DFT results

HSE06 predicts that SnCdS$_{2}$ [P$\bar{6}$m2, #187] has a computed VBM–CBM gap of 0.00 eV.
WC gives Hf$_{2}$TaC$_{3}$ [I4/mmm, #139] a volume of 11.8 Å³/atom.
GFN1-xTB (tight binding) predicts that W$_{3}$MoSe$_{8}$ [Pmm2, #25] has a reciprocal of the direction-averaged inverse hole effective mass of 0.761 m0.
PBE predicts that GaAl$_{2}$N$_{2}$P [P2$_{1}$, #4] (remark: doubtful) has a reciprocal of the direction-averaged inverse hole effective mass of 0.486 m0.
PBE predicts that bismuth nickel oxide [R3c, #161] (+3% equibiaxial strain in (11$\bar{2}$0)) has a volume of 12.2 Å³/atom.
PBEsol predicts that TaNbIr$_{2}$ [P4/mmm, #123] (+1.6% equibiaxial strain in (001)) has a min. optical phonon freq. at Γ (imag. as negative) of 87.73 cm^-1.
PW91 predicts that RuCoNi$_{2}$Si$_{8}$ [P4mm, #99] has a density of states within about 0.4 eV of the Fermi energy of 0.286 states/eV per atom.
r2SCAN gives SnSiO4 [F-43m] (remark: doubtful) a reciprocal of the direction-averaged inverse hole effective mass of 2.579 m0.
PET-OMat-S (machine-learned potential) gives Zn6Se5Te [P3m1] an isotropic shear modulus μ (Hill approximation) of 24.92 GPa, a polycrystalline Young's modulus (Hill) of 64.54 GPa, a C$_{11}$ of 87.72 GPa, a C$_{12}$ of 38.99 GPa, a C$_{13}$ of 29.11 GPa and a C$_{33}$ of 103.0 GPa.
PBEsol gives Ti$_{2}$GaAl [Cmmm, #65] (+1.5% axial strain in the [010] direction) a computed VBM–CBM gap of 0.00 eV.
PBE predicts that Sc$_{2}$Mn$_{4}$Al$_{3}$C$_{3}$ [Cmcm, #63] has a maximum site-projected spin moment of 0.000 μ_B.
HSEsol gives Y4In4AlGaN10 [Pm] a computed min. direct gap of 2.678 eV.
r2SCAN predicts that HfW$_{2}$CN$_{2}$ [P3m1, #156] (2 GPa) has a volume of 12.9 Å³/atom.
PBE predicts that Al$_{3}$GaAs$_{4}$ [P$\bar{4}$3m, #215] has a volume of 23.7 Å³/atom.
Measurements on CdSe0.4Te0.6 (alloy) find a band gap of 1.32 eV (minimum of gap versus composition). SCAN predicts that Cd$_{5}$Se$_{2}$Te$_{3}$ [R3m, #160] has a computed VBM–CBM gap of 0.56 eV.
PET-MAD-S 1.6 (machine-learned potential) gives W$_{2}$MoN$_{3}$ [P$\bar{6}$m2, #187] (+2% equibiaxial strain in (0001)) a volume of 10.4 Å³/atom.
PBE predicts that InBP$_{2}$ [P$\bar{4}$m2, #115] has a C$_{33}$ of 191.4 GPa and a C$_{44}$ of 66.83 GPa.
PBE+D3(BJ) gives Sb2Te3 [R-3m] (-1% biaxial strain in the (0001) plane) a ΔE vs. the undeformed cell of 1.447 meV per atom and an avg. in-plane stress (+ = tension) of -0.740 GPa.
LDA predicts that triiron carbide [Pnma, #62] has a degree of spin polarisation around E$_{F}$ of 6.10 %.
mBJ gives MgZnAl4O8 [F-43m] a reciprocal of the direction-averaged inverse hole effective mass of 1.415 m0.
HSE06 gives Li$_{4}$Nb$_{3}$Mn$_{3}$Te$_{2}$O$_{16}$ [Cm, #8] (remark: not the ground state) a total magnetic moment per atom of 0.50 μB/atom.
PBE gives TaNbC [P3m1, #156] (+2% axial strain in the [1$\bar{1}$00] direction) a density of states within about 0.2 eV of the Fermi energy of 0.308 states/eV per atom and a mean Fermi velocity ⟨v$_{F}$⟩ of 3.229 10⁵ m/s.
PBEsol gives a two-dimensional crystal of MoSSe a mean distance to the closest neighbouring atom of 2.429 angstrom, a distance between the outermost atomic planes of 3.361 angstrom, an a-axis length of 3.202 angstrom, a length of lattice vector b of 5.539 angstrom and a ⟨d⟩ from the Mo site to its 6 NNs of 2.452 angstrom.
PBEsol predicts that AuCuHgI4 [P222] has a reciprocal of the direction-averaged inverse hole effective mass of 0.372 m0.
MS2 gives ZrTi$_{3}$Si$_{8}$ [Amm2, #38] a computed VBM–CBM gap of 0.00 eV.
Experimentally, Pb2ScTaO6 (Fm-3m) has a highest zone-centre phonon of 823 cm⁻¹ (single crystal, Raman scattering). PBEsol predicts that lead scandium tantalum oxide [P4/mmm, #123] (remark: without LO-TO splitting) has a maximum zone-center phonon frequency (no LO-TO splitting) of 762 cm^-1.
Experimentally, Hf (P63/mmc) has a shear modulus of 55.8 GPa (polycrystal average from elastic constants). Experimentally, Hf (alpha, hcp, P63/mmc) has a Young's modulus of 137 GPa (293 K). PBEsol predicts that fcc hafnium metal has a density of states within about 0.2 eV of the Fermi energy of 1.425 states/eV per atom, a mean Fermi velocity ⟨v$_{F}$⟩ of 4.784 10⁵ m/s, an isotropic shear modulus μ (Hill approximation) of 47.50 GPa, a polycrystalline Young's modulus (Hill) of 124.5 GPa, a C$_{11}$ of 148.0 GPa and a C$_{12}$ of 90.31 GPa.
PET-OMat-S (machine-learned potential) gives CdZn4O5 [I-4m2] (remark: without LO-TO splitting) a maximum zone-center phonon frequency (no LO-TO splitting) of 507 cm^-1.
PBEsol predicts that W2MoO9 [Cmmm] (+3.6% biaxial strain in the (001) plane) has a maximum first-shell Mo–neighbour separation r$_{max}$ of 1.956 angstrom and an out-of-plane strain normal to (001) of -0.401 %.
SevenNet-l3i5 (machine-learned potential) gives VRuSi [F$\bar{4}$3m, #216] (remark: without LO-TO splitting) a maximum zone-center phonon frequency (no LO-TO splitting) of 376 cm^-1.
LDA predicts that a two-dimensional crystal of germanium(II) selenide (in the GeTe lattice) has a CBM depth below vacuum of 4.87 eV.
As measured, Pd (Fm-3m) has a shear modulus of 46 GPa, a Young's modulus of 123 GPa (polycrystal, 293 K), a C11 of 227.1 GPa (cubic, single crystal) and a C12 of 176.1 GPa (0 K, adiabatic). PBEsol predicts that palladium [Fm$\bar{3}$m, #225] has a density of states within about 0.2 eV of the Fermi energy of 2.120 states/eV per atom, a mean Fermi velocity ⟨v$_{F}$⟩ of 2.954 10⁵ m/s, an isotropic shear modulus μ (Hill approximation) of 53.61 GPa, a polycrystalline Young's modulus (Hill) of 147.9 GPa, a C$_{11}$ of 245.0 GPa and a C$_{12}$ of 183.2 GPa.